DFT results

According to PET-OMat-S (machine-learned potential), a sheet of SnSSe has a mean in-plane Young's modulus of the sheet of 55.82 N/m.
According to rVV10, Sn3Si4C3Ge4 (R3m) has a volume of 19.2 Å³/atom.
According to DFT (PBE), Co1 Pd2 Pt1 Si4 (Pm) (+1% uniaxial strain along [010]) has a density of states within about 0.2 eV of the Fermi level of 0.250 states/eV per atom.
According to LAK, C1 Cr2 Fe2 (P4/mmm) (+2% uniaxial strain along [001]) (remark: doubtful: the average over energy may be far from the value at the Fermi level itself, and can even change the other way) has a density of states within about 0.2 eV of the Fermi level of 0.841 states/eV per atom.
At the DFT (PBEsol) level, Cu2SnS3 (Cc) (-2% biaxial strain in the (001) plane) shows a longest distance from Cu to its first shell of neighbours of 2.281 Å and a strain normal to the (001) plane of 1.717 %.
According to DFT (r2SCAN), CuCdGaO3 (P3m1) (at 4 GPa) has a volume of 10.9 Å³/atom.
At the DFT (PBE) level, ordered In₁.₅Ga₀.₅O₃ (R32) (R32 order with 50% unlike pairs) shows an energy relative to the R3 order of 17.73 meV/atom.
According to PBEsol+D3, a nanosheet of indium sesquitelluride (on the lattice of Sb2Te3) has an electron effective mass of 0.15 m_e.
At the DFT (PBE) level, P1 Pb1 (Fm3̄m) (at 4 GPa) shows a volume of 23.0 Å³/atom.
According to DFT (PBE), wurtzite carborundum has an energy relative to the R3m structure of 3.40 meV/atom.
At the DFT (PBEsol) level, Cr3 Fe1 S8 (R3̄) shows a density of 4.569 g/cm³, a mean distance to the nearest neighbour of 2.268 Å, a lattice constant a of 7.804 Å, a lattice constant c of 9.683 Å and a mean distance from the Cr site to its 6 nearest neighbours of 2.322 Å.
According to DFT (PBEsol), Au1 Cu1 Pd1 Sn1 (Pmm2) (on the lattice of PdCuNiSn) has a density of states within about 0.2 eV of the Fermi level of 0.324 states/eV per atom.
At the MACE-MPA-0 (machine-learned potential) level, Cd1 Mg1 Te4 Zn2 (P4̄m2) shows a bulk modulus of 39 GPa.
At the AM05 level, Fe1 Mn3 Ni1 Pd3 (Imm2) (+1.5% uniaxial strain along [100]) (remark: not the ground state) shows a magnetic moment of 2.03 μB/atom.
According to PET-OMat-S (machine-learned potential), Cr1 N1 W1 (P4/nmm) has a lowest optical phonon at the zone centre (negative if imaginary) of 103.7 cm⁻¹.
According to MACE-MPA-0+D3(BJ) (machine-learned potential), MgZn2O3 (P3m1) has a formation energy of -2.00 eV/atom.
According to MACE-MPA-0+D3(BJ) (machine-learned potential), Nb1 O8 Ta1 Y2 (P2) has a lowest optical phonon at the zone centre (negative if imaginary) of 122.0 cm⁻¹.
At the rigid-ion Morse (force field) level, ilmenite-type MgGeO3 (R-3) (at 3 GPa) shows a volume of 9.8 Å³/atom. Measurements on MgGeO3 (R-3) at ambient pressure find a volume of 9.67 Å³/atom (diffraction).
According to SevenNet-l3i5+D3(BJ) (machine-learned potential), chalcopyrite cadmium silicon diarsenide (I4̄2d) has a lowest optical phonon at the zone centre (negative if imaginary) of 40.09 cm⁻¹.
At the DFT-LDA level, Al5 Ti2 W1 (Pmm2) shows a density of states within about 0.2 eV of the Fermi level of 0.583 states/eV per atom.
At the DFT (PBEsol) level, TaNbC2 (P-6m2) shows a density of states within about 0.2 eV of the Fermi level of 0.436 states/eV per atom and a mean Fermi velocity of 6.087 10⁵ m/s.
At the rev-vdW-DF2 level, Cs2NaYF6 (Fm-3m) (remark: doubtful) shows a hole mass (harmonic mean over directions) of 3.648 m_e.
At the DFT-LDA level, C2 Ge2 Pb1 Si3 (P3m1) shows a density of states within about 0.2 eV of the Fermi level of 0.218 states/eV per atom.
According to DFT (PBE), AlB2-type yttrium diboride has a density of states within about 0.2 eV of the Fermi level of 0.325 states/eV per atom and a mean Fermi velocity of 6.030 10⁵ m/s.